How well do first-principles methods describe Co3InN (Pm-3m)?

### Lattice constant a
| source | value | notes |
|---|---|---|
| DFT (PBE) | 3.848 Å | calculated |
| DFT (PBEsol) | 3.791 Å | calculated |
| r2SCAN meta-GGA | 3.821 Å | calculated |
| expt. | 3.854 Å | powder diffraction |